First-principles data

BaAl4Se7 in #7
functional: DFT-PBEsol
bulk modulus B: 31 GPa

η-Mo3Co3N
functional: r2SCAN+rVV10
bulk modulus B: 264 GPa
experimental value: bulk modulus = 350 GPa (powder, X-ray diffraction in a diamond anvil cell)

Nb48NiSi15 in P1
functional: DFT-r2SCAN
bulk modulus B: 190 GPa

normal spinel Mg2TiO4, spin-restricted
functional: DFT-r2SCAN
bulk modulus B: 167 GPa
experimental value: Mg2TiO4 (cubic inverse spinel, Fd-3m): bulk modulus = 166 GPa (powder, 300 K, high-pressure XRD)

Mg2CdZnS4 in #31
functional: r2SCAN+rVV10
bulk modulus B: 66 GPa

SrPd3O6 in #65
functional: DFT-r2SCAN
bulk modulus B: 178 GPa

V9Zn in #65
functional: DFT-r2SCAN
bulk modulus B: 154 GPa

BiPdS in #198
functional: DFT-r2SCAN
bulk modulus B: 91 GPa

ZnTiNb2O8 in #15
functional: DFT-r2SCAN
bulk modulus B: 180 GPa

Ta3Te2 in #139
functional: r2SCAN+D4
bulk modulus B: 63 GPa

BaCu2Se2 in #139
functional: DFT-r2SCAN
bulk modulus B: 62 GPa

Er2GeS in #166
functional: DFT-r2SCAN
bulk modulus B: 78 GPa

rankinite (Ca3Si2O7)
functional: DFT-r2SCAN
bulk modulus B: 93 GPa

CaMn2F6 in #136
functional: r2SCAN+U
bulk modulus B: 86 GPa

InAlS3 in P61
functional: DFT-r2SCAN
bulk modulus B: 32 GPa

K2AuSb in #63
functional: DFT-r2SCAN
bulk modulus B: 19 GPa

YAgTe2 in #113
functional: r2SCAN+rVV10
bulk modulus B: 47 GPa

RbCN3H4 in #62
functional: r2SCAN+rVV10
bulk modulus B: 28 GPa

TaV2C2 in #166
functional: DFT-PBEsol
bulk modulus B: 254 GPa

Er2Mo2C3 in #12
functional: r2SCAN+rVV10
bulk modulus B: 176 GPa

Ta2Cr in #136
functional: r2SCAN+rVV10
bulk modulus B: 181 GPa

Mn4Fe2Ga3 in #164
functional: DFT-r2SCAN
bulk modulus B: 96 GPa

CaZnSe2 in #31
functional: r2SCAN+rVV10
bulk modulus B: 48 GPa

hexagonal MgB2
functional: DFT-r2SCAN
bulk modulus B: 153 GPa
experimental value: bulk modulus = 147.2 GPa

Hg3Cd8TaSe12 in P1
functional: r2SCAN+rVV10
bulk modulus B: 51 GPa

spinel MnRh2O4
functional: r2SCAN+U
bulk modulus B: 189 GPa

La5Pb2As in #55
functional: r2SCAN+rVV10
bulk modulus B: 51 GPa

Cd2Pb2Sb3 in #12
functional: r2SCAN+rVV10
bulk modulus B: 41 GPa

La2Ti3O9 in #12
functional: r2SCAN+rVV10
bulk modulus B: 206 GPa

cubic Laves phase LaAl2 in #227
functional: r2SCAN+rVV10
bulk modulus B: 71 GPa
experimental value: bulk modulus = 69 GPa

NiGeP in #14
functional: DFT-r2SCAN
bulk modulus B: 132 GPa

Sr6PbO8 in #225
functional: DFT-r2SCAN
bulk modulus B: 88 GPa